Computed values

| formula | symmetry | system | theory | remark | result | measured |
|---|---|---|---|---|---|---|
| BP | P-6m2 | (0001) plane strained biaxially by +2% | rev-vdW-DF2 | - | calculated lowest direct bandgap 0.852 eV | BP (F-43m): smallest direct gap 4.25 eV (film, photo- and electroreflectance) |
| Au<sub>7</sub>Ta | Im-3m | - | MACE-MPA-0 (machine-learned potential) | - | min. optical phonon freq. at Γ (imag. as negative) -61.01 cm-1 | - |
| ordered MgS<sub>0.5</sub>Se<sub>0.5</sub> | P-4m2 | - | RPBE | - | compression modulus 47 GPa | - |
| NiAs<sub>2</sub> | C2/c | uniaxial strain ε = +1% along [001] | GGA-PBE | doubtful: the k-points may have missed a band edge, or a crossing of bands | calculated lowest direct bandgap 0.520 eV | unstrained NiAs2 (β, rammelsbergite, marcasite type, Pnnm): band gap 0.05 eV (ceramic, approximate thermal gap from 400-500 K data, sintered sample, resistivity versus temperature) |
| InScO<sub>3</sub> | C2/m | - | vdW-DF-cx | - | reciprocal of the direction-averaged inverse hole effective mass 2.551 m0 | - |
| AlN | - | nanosheet | SCAN | - | IP 5.6 eV | - |
| Cd3BeS2Se2 | P3m1 | - | GGA-PBE | - | electron effective mass 0.13 m0 | - |
| ordered MoS<sub>1.5</sub>Se<sub>0.5</sub> | P-3m1 | strained +3% in shear between [1-100] and [11-20] | PBE+D3(BJ) | - | mean nearest-neighbour distance 2.411 Å; minimum first-shell distance around Mo 2.387 Å; distance from Mo to its farthest first-shell neighbor 2.527 Å | - |